Calculated properties

We ran vdW-DF2 on RbFeMo2O8 (P-3m1) and found that its spin magnetic moment μS on the iron atom is 3.79 μB. When RbFeMo2O8 (P-3) is measured, the ordered moment is 3.9 μB (for Fe, 2 K, neutron diffraction).
When YbTe (Fm-3m) is calculated with HSE06, corrected for spin-orbit coupling, the formation energy is -1.75 eV/atom.
When hcp gadolinium metal (P63/mmc, hexagonal) is calculated with optB88-vdW, the a is 3.587 Å and the cell length c is 5.723 Å. Experiment gives it a = 3.63, c = 5.78 Å (cph).
We ran DFT-LDA on schreibersite (triiron phosphide) and found that its average volume per atom is 10.2 Å^3/atom.
When L21 Pd2HfAl is calculated with PET-OMat (a learned potential that was trained on PBE), at its own relaxed structure and not DFT's, the formation energy is -0.82 eV/atom.
We ran RPBE on lithium hydride (Fm-3m, cubic) and found that its calculated electronic band gap is 3.18 eV.
When Cs2KMnF6 (Fm-3m) is calculated with DFT-LDA, the isotropic shear modulus is 21.6 GPa, the isotropic Young's modulus is 56.4 GPa and the polycrystalline Poisson's ratio ν is 0.309.
We ran SCAN on lanthanum hexaboride (Pm-3m, cubic) and found that its average volume per atom is 10.2 Å^3/atom. Measurements on it find a volume of 10.26 Å³/atom (diffraction).